Simulation summary

Na2CdGe2Se6 [Cc]; DFT-r2SCAN; lattice constant a: 7.662 Å; lattice constant b: 13.295 Å; lattice constant c: 12.231 Å; cell angle β: 98.68 degrees
klockmannite CuSe [P63/mmc]; BLYP; lattice constant a: 4.111 Å; lattice constant c: 18.080 Å; vs measured: a = 3.94, c = 17.25 Å (covellite type (B18))
tetragonal CsAuI3 perovskite [I4/mmm]; DFT-HSE06; lattice constant a: 8.457 Å; lattice constant c: 12.487 Å; vs measured: a = 8.285, c = 12.085 Å (tetragonal distorted perovskite, single crystal, 298 K, single-crystal X-ray diffraction)
rocksalt RbF; DFT (LDA); lattice constant a: 5.464 Å; vs measured: a = 5.651 Å (rock-salt)
cubic CaTiO3 [Pm-3m]; vdW-DF2; lattice constant a: 3.928 Å; vs measured: a = 3.81 Å (E2_1 (perovskite type), listed as cubic, diffraction)
AsSeI [P2_1/c]; BLYP (remark: it relaxed far from the starting structure); lattice constant a: 13.424 Å; lattice constant b: 5.060 Å; lattice constant c: 21.332 Å; cell angle β: 145.84 degrees
tetragonal ZnF2; RPBE; lattice constant a: 4.898 Å; lattice constant c: 3.206 Å; vs measured: a = 4.72, c = 3.14 Å (rutile)
cotunnite-type SnCl2 [Pnma]; rev-vdW-DF2; lattice constant a: 7.743 Å; lattice constant b: 4.380 Å; lattice constant c: 9.236 Å; vs measured: a = 7.793, b = 4.43, c = 9.207 Å (diffraction, on the paper's own axes)
Ba2B6O9(OH)4 [P2_1]; DFT-PBEsol; lattice constant a: 6.785 Å; lattice constant b: 8.696 Å; lattice constant c: 8.430 Å; cell angle β: 100.85 degrees
beta-Ag8SnSe6; optB86b-vdW (remark: it relaxed far from the starting structure); lattice constant a: 8.041 Å; lattice constant b: 7.768 Å; lattice constant c: 10.967 Å; vs measured: a = 11.07 Å (β', 298 K, on the paper's own axes)
Ba2EuSbO6 [Fm-3m]; r2SCAN+D4; lattice constant a: 8.496 Å; vs measured: a = 8.489 Å (diffraction)
Cs2W3O9(TeO3) [P6_3]; vdW-DF3-opt2; lattice constant a: 7.362 Å; lattice constant c: 12.294 Å; vs measured: a = 7.328, c = 12.408 Å (296 K, diffraction)
ReB4 [P6_3/mmc]; revPBE; lattice constant a: 2.947 Å; lattice constant c: 10.857 Å; vs measured: a = 2.93, c = 10.815 Å (hexagonal, puckered boron layers linked by B2 dumbbells, 300 K, synchrotron powder XRD)
C15 ZrCr2 [Fd-3m]; rVV10; lattice constant a: 7.169 Å; vs measured: a = 7.204 Å (C15)
α-InCl [P2_13]; HSEsol; lattice constant a: 12.153 Å; vs measured: a = 12.373 Å (β (yellow, cubic))
CaMgSiO4 olivine; DFT-r2SCAN; lattice constant a: 11.085 Å; lattice constant b: 6.356 Å; lattice constant c: 4.809 Å; vs measured: a = 11.105, b = 6.381, c = 4.821 Å (diffraction, on the paper's own axes)
Cs2HfF6 [P-3m1]; revPBE; lattice constant a: 6.677 Å; lattice constant c: 5.458 Å; vs measured: a = 6.39, c = 5 Å (hexagonal, powder, X-ray diffraction card)
rhombohedral Bi2Se3 [R-3m]; rVV10; lattice constant a: 4.238 Å; lattice constant c: 29.048 Å; vs measured: a = 4.14, c = 28.7 Å (tetradymite, 298 K)
chalcopyrite AgAlS2; DFT-PBE; lattice constant a: 5.746 Å; lattice constant c: 10.501 Å; vs measured: a = 5.707, c = 10.28 Å (chalcopyrite, 298 K)
alpha-MnMoO4 [C2/m]; BLYP; lattice constant a: 10.650 Å; lattice constant b: 9.691 Å; lattice constant c: 7.217 Å; cell angle β: 105.93 degrees; vs measured: a = 10.469, b = 9.516, c = 7.143 Å (single crystal, single-crystal X-ray diffraction, on the paper's own axes)
Nd2Te3 [Pnma]; vdW-DF3-opt2; lattice constant a: 12.285 Å; lattice constant b: 4.395 Å; lattice constant c: 11.869 Å; vs measured: a = 12.186, b = 4.387, c = 11.869 Å (153 K, diffraction, on the paper's own axes)
A-type Ce2O3; AM05; lattice constant a: 3.792 Å; lattice constant c: 5.965 Å; vs measured: a = 3.88, c = 6.06 Å (D5_2 type, trigonal)
half-Heusler ErPdBi; r2SCAN+D4; lattice constant a: 6.615 Å; vs measured: a = 6.595 Å (300 K, powder X-ray diffraction)
wurtz-stannite AgCd2GaS4; revPBE; lattice constant a: 8.329 Å; lattice constant b: 7.069 Å; lattice constant c: 6.752 Å; vs measured: a = 8.139, b = 6.939, c = 6.601 Å (on the paper's own axes)